Simulation summary

- Sr$_{3}$Co(CN)$_{3}$ in P6$_{3}$/m: HSE06 calculated band gap 1.69 eV
- Ba$_{2}$Bi$_{2}$O$_{5}$ in P2$_{1}$/c: HSE06 with spin-orbit coupling calculated band gap 2.70 eV
- BaLaCuSe3 in Pnma: r2SCAN+rVV10 calculated band gap 1.12 eV
- melilite-type Gd$_{2}$Be$_{2}$GeO$_{7}$: HSE06 calculated band gap 6.29 eV
- Na$_{2}$AuAs in Cmcm: HSE06 calculated band gap 0.63 eV
- BiAlTe in Pnma, start: r²SCAN: GW (G0W0@r2SCAN) calculated band gap 1.68 eV
- Ca$_{2}$ZnP$_{2}$ in Cmc2$_{1}$: HSE06 calculated band gap 1.69 eV
- spinel MgSc$_{2}$S$_{4}$: HSE06 calculated band gap 2.62 eV [experimental value: band gap 3.0 eV (powder, 300 K, optical)]